DFT results

Q: What does HSEsol give for In1 Li1 P2 Se6 [P$\bar{3}$1c, trigonal]?
A: The ΔH$_f$ is -0.52 eV/atom.

Task: estimate the GGA-PBE result for Gd2S3 [Pnma].
Answer: ΔH$_f$ -2.10 eV/atom

Task: estimate the r²SCAN+rVV10 result for rhombohedral yttrium oxide fluoride [R$\bar{3}$m, rhombohedral].
Answer: ΔH$_f$ -4.27 eV/atom
When it is measured, the formation enthalpy is -1235 kJ/mol (powder, 298 K, oxide melt drop solution calorimetry).

Q: What does r²SCAN give for CsFeS2 [Immm]?
A: The ΔH$_f$ is -1.09 eV/atom.